Simulation summary

tetragonal BTO (space group #99) by DFT (r2SCAN) → volume 13 Å³ per atom [measured: volume 12.85 Å³/atom (diffraction)]
cubic Fe3Ge (space group #221) by DFT (r2SCAN) → cell length a 3.666 Å [measured: a = 3.66 Å (cubic L1_2 (ε1))]
monoclinic V3WSe8 (space group #8) by rev-vdW-DF2 → theoretical electronic band gap 0.0 eV
tetragonal SnMgK2S4 (space group #121) by DFT (r2SCAN) → reciprocal of the direction-averaged inverse hole effective mass 1.054 m0, shear modulus (VRH average) 16.98 GPa, Young's modulus (Voigt–Reuss–Hill average) 42.30 GPa, elastic constant C11 50.68 GPa, elastic constant C12 11.48 GPa, elastic constant C13 9.39 GPa